monoclinic Na6Si3OS8 [P21/c]
functional: DFT (PBEsol)
average volume per atom: 21.8 Å3/atom

cubic HoIr [Pm-3m]
functional: HSE06 hybrid DFT
average volume per atom: 19.4 Å3/atom
experimental value: volume = 19.36 Å³/atom (diffraction)

cryolite-type K3YF6 [P21/c]
functional: r2SCAN meta-GGA
average volume per atom: 18.5 Å3/atom

Heusler Ni2TiGa [Fm-3m]
functional: r²SCAN+rVV10
average volume per atom: 12.3 Å3/atom
experimental value: volume = 12.71 Å³/atom (diffraction)

MnSO4 [Cmcm]
functional: vdW-DF3-opt2
average volume per atom: 12.0 Å3/atom
experimental value: volume = 12.09 Å³/atom (diffraction)

C15b ZrNi5
functional: PBE0
average volume per atom: 12.4 Å3/atom

monoclinic Ba(N3)2 [P21/m]
functional: HSEsol
average volume per atom: 15.7 Å3/atom

monoclinic Ba6SbB3S12 [P21/c]
functional: HSE06+D3
average volume per atom: 24.3 Å3/atom
experimental value: volume = 25.59 Å³/atom (293 K, diffraction)

delta-TiH2 [Fm-3m]
functional: LAK
average volume per atom: 7.3 Å3/atom
experimental value: volume = 7.25 Å³/atom (diffraction)

NaOsO3 [Pnma]
functional: HSE06 hybrid DFT
average volume per atom: 10.8 Å3/atom

beta-HfB2O5
functional: revTPSS
average volume per atom: 8.5 Å3/atom

tetragonal SrCu2O2 [I41/amd]
functional: revPBE
average volume per atom: 15.7 Å3/atom

Cs2AgBiCl6 double perovskite [Fm-3m]
functional: HSE06 hybrid DFT
average volume per atom: 32.3 Å3/atom
experimental value: volume = 31.43 Å³/atom (293 K, diffraction)

orthorhombic Os2Si3 [Pbcn]
functional: DFT (PBE)
average volume per atom: 14.2 Å3/atom
experimental value: volume = 13.74 Å³/atom (diffraction)

cubic Laves phase CeAl2
functional: r²SCAN+D3
average volume per atom: 20.8 Å3/atom
experimental value: volume = 21.74 Å³/atom (diffraction)

CrB-type YSi [Cmcm]
functional: PET-MAD (a learned potential that was trained on r²SCAN), at its own relaxed structure and not DFT's
average volume per atom: 21.7 Å3/atom